## KBiO2 [R-3m, No. 166]
PBE+D4 results
lowest optical phonon at the zone centre (negative if imaginary): 41.21 cm⁻¹

## MgSc2C2 [P-6m2, No. 187], -0.5% (0001) biaxial strain
MACE-MPA-0 (machine-learned potential) results
lowest optical phonon at the zone centre (negative if imaginary): 21.45 cm⁻¹

## Co3In2Bi2 [C2/m, No. 12]
SevenNet-0 (machine-learned potential) results
lowest optical phonon at the zone centre (negative if imaginary): 70.77 cm⁻¹

## ordered W0.5Mo0.5S1.5Se0.5 [P3m1, No. 156]
PBE+D3(BJ) results
lowest optical phonon at the zone centre (negative if imaginary): 31.58 cm⁻¹

## Ga4Al4N3As5 [Pm, No. 6]
MACE-MPA-0 (machine-learned potential) results
lowest optical phonon at the zone centre (negative if imaginary): 52.24 cm⁻¹

## Ag4Se3 [R-3m, No. 166]
PET-OMat-S (machine-learned potential) results
lowest optical phonon at the zone centre (negative if imaginary): -43.87 cm⁻¹

## SrMn2O3 [Cmmm, No. 65]
CHGNet 0.3.0 (machine-learned potential) results
lowest optical phonon at the zone centre (negative if imaginary): -85.65 cm⁻¹

## Ta2Nb2CN3 [P4/mmm, No. 123]
PET-OMat-S (machine-learned potential) results
lowest optical phonon at the zone centre (negative if imaginary): -241.7 cm⁻¹

## LiSe2NbO7 [Cmcm, No. 63]
PBE+D3(BJ) results
lowest optical phonon at the zone centre (negative if imaginary): -126.8 cm⁻¹
mean electronic relative permittivity: 4.611
long-wavelength refractive index (mean over directions): 2.147

## TiCSi2O8 [P3, No. 143]
MACE-MPA-0+D3(BJ) (machine-learned potential) results
lowest optical phonon at the zone centre (negative if imaginary): -105.0 cm⁻¹

## Hg2Zn2Se2TeS [P3m1]
r2SCAN results
lowest optical phonon at the zone centre (negative if imaginary): 20.06 cm⁻¹

## ordered Sn0.25Si0.75 [Fmm2, No. 42], +3.6% [100]/[001] shear strain
LDA results
lowest optical phonon at the zone centre (negative if imaginary): 97.15 cm⁻¹

## ZrCd2 [I4/mmm], +3% biaxial strain in the (001) plane, other dimensions held
PBE results
lowest optical phonon at the zone centre (negative if imaginary): 76.30 cm⁻¹

## gamma-MoC [P-6m2], at 3 GPa
PET-OMat-S (machine-learned potential) results
lowest optical phonon at the zone centre (negative if imaginary): 557.6 cm⁻¹

## Mg2PbSn2S5 [I4/mmm, No. 139]
PET-OMat-S (machine-learned potential) results
lowest optical phonon at the zone centre (negative if imaginary): -103.8 cm⁻¹

## ordered PbZr0.5Ti0.5O3 [Amm2, No. 38]
PBEsol results
lowest optical phonon at the zone centre (negative if imaginary): -57.46 cm⁻¹
mean electronic relative permittivity: 6.674
long-wavelength refractive index (mean over directions): 2.583
expt.: PbZr0.5Ti0.5O3 (alloy, P4mm): refractive index = 2.54 (film, ellipsometry at 633 nm); PbZr0.5Ti0.5O3 (perovskite, P4mm): electronic permittivity = 5.64 (film, spectroscopic ellipsometry)

## PbSi3C2Ge2 [P3m1, No. 156]
PET-MAD-S 1.6 (machine-learned potential) results
lowest optical phonon at the zone centre (negative if imaginary): 49.89 cm⁻¹

## Cd2AsBr [R-3m, No. 166]
MACE-MPA-0 (machine-learned potential) results
lowest optical phonon at the zone centre (negative if imaginary): -43.52 cm⁻¹

## ordered AlP0.5As0.5 [P-4m2, No. 115]
PBE results
lowest optical phonon at the zone centre (negative if imaginary): 120.8 cm⁻¹

## HgBe2S3 [P63mc, No. 186]
RPBE results
remark: doubtful
lowest optical phonon at the zone centre (negative if imaginary): 24.10 cm⁻¹

## tetragonal perovskite BaTiO3, -1.5% (100) biaxial strain
PBEsol results
lowest optical phonon at the zone centre (negative if imaginary): -182.4 cm⁻¹
mean electronic relative permittivity: 6.462
long-wavelength refractive index (mean over directions): 2.542
expt.: unstrained BaTiO3 (P4mm): electronic permittivity = 5.76 (square of refractive index), refractive index = 2.365 (at 546 nm)

## beta-MoSi2
PBEsol results
lowest optical phonon at the zone centre (negative if imaginary): 193.5 cm⁻¹

## K4PtNiH4 [P4/mmm, No. 123]
PBE results
lowest optical phonon at the zone centre (negative if imaginary): 28.89 cm⁻¹

## In6AlSb7 [I-4m2, No. 119]
PET-OMAD-S (machine-learned potential) results
lowest optical phonon at the zone centre (negative if imaginary): 29.48 cm⁻¹